Computed values

Within HSE06 hybrid DFT, the (10-10) surface plane of hexagonal CdO [P6<sub>3</sub>/m] (12.3 Å thick layer) is found to have an E<sub>vac</sub> − E<sub>VBM</sub> of 6.32 eV. CsRbAu2O2 [Immm] was studied in DFT (PBEsol), where its formation enthalpy equals -0.83 eV/atom. orthorhombic Ni<sub>6</sub>PdPt<sub>5</sub> [Immm] was studied in EAM (force field), where its G<sub>H</sub> equals 56.76 GPa, its VRH-averaged elastic modulus E equals 156.3 GPa, its Poisson's ratio (Hill) equals 0.376, its longitudinal acoustic velocity (polycrystalline average) equals 4.273 km/s, its transverse wave speed c<sub>T</sub> in a polycrystalline solid equals 1.903 km/s and its elastic-constant Debye temperature T<sub>D</sub> equals 274.3 K. Sc7SnO12 [P1] (middle pair) was studied in HSE06 hybrid DFT (remark: doubtful: the reference from which the result counts may be unsound), where its pair association energy (negative favors association) equals -1.141 eV. The (100) surface plane of orthorhombic C<sub>3</sub>Si<sub>2</sub>Ti [Imm2] (9.4 Å thick layer) was studied in HSE03, where its calculated E<sub>gap</sub> equals 1.43 eV. Within HSE06 hybrid DFT, a tin atom occupying a gallium lattice site (Sn<sub>Ga</sub>) in trigonal BaGa<sub>2</sub>Pd<sub>2</sub>Sr [P-3m1] (1 in every 8 substituted) is found to have a density of states within about 0.4 eV of the Fermi energy of 0.600 states/eV per atom. A neutral Ge vacancy in Mg2RhAl4Ge2 [C2/m] (36-atom cell, from the pure elements) was studied in optB86b-vdW (remark: doubtful: it includes the strain energy of another functional's geometry), where its E<sub>f</sub> equals 1.58 eV. Within PET-OMat-S (machine-learned potential), monoclinic AsCdSbSn [Cc] is found to have a formation enthalpy of -0.07 eV/atom. A molybdenum atom occupying a chromium lattice site (Mo<sub>Cr</sub>) (9-fold site) in orthorhombic B<sub>2</sub>Cr<sub>5</sub>P [Fmmm] (1 in every 20 substituted) was studied in DFT (PBEsol), where its density of states within about 0.4 eV of the Fermi energy equals 0.988 states/eV per atom. Within HSE12s, the (010) surface of CdSnHg2Se4 [Pmn21] (15.0 Å film) is found to have a calculated direct gap E<sub>g</sub>,dir of 1.542 eV. The (001) surface plane of monoclinic Fe<sub>2</sub>IrRh<sub>6</sub> [C2/m] (6.4 Å thick layer) was studied in DFT-LDA, where its work function equals 5.17 eV. Within DFT (PBEsol), SrGa2Te4 [Cccm] is found to have a calculated largest E<sub>g</sub> near the Fermi energy of 0.222 eV and a calculated gap between the highest occupied and lowest unoccupied levels of 0.222 eV. Experimentally, SrGa2Te4 (I4/mcm) has a band gap of 0.93 eV (powder, 295 K, diffuse reflectance). The (001) surface plane of orthorhombic ordered Sn<sub>0.25</sub>Ge<sub>0.75</sub> [Cmcm] (6.3-Å-thick slab passivated with hydrogen) was studied in optB88-vdW, where its electron affinity (EA) equals 3.94 eV. Rb substituting for Sr in SrV2O5 [P21/m] (1 in 4) was studied in r2SCAN meta-GGA (remark: doubtful), where its total spin moment m<sub>s</sub> of the cell equals 0.007 μ_B and its largest local magnetic moment (spin contribution) equals 0.765 μ_B. A hafnium atom occupying a titanium lattice site (Hf<sub>Ti</sub>) (site 1 of 3) in rhombohedral Ga<sub>2</sub>N<sub>3</sub>Ti<sub>5</sub> [R-3m] (dopant: Hf, 6.67%) was studied in r2SCAN meta-GGA, where its cell parameter a equals 3.011 Å, its c lattice constant equals 47.33 Å, its mean distance between the dopant and its 6 nearest neighbours equals 2.184 Å and its change in cell volume per atom equals 1.480 %. Within DFT (PBEsol), rhombohedral SeZn [R3m] is found to have a mean atomic volume of 22.4 A^3/atom. Measurements on SeZn (F-43m) find a volume of 22.76 Å³/atom (diffraction).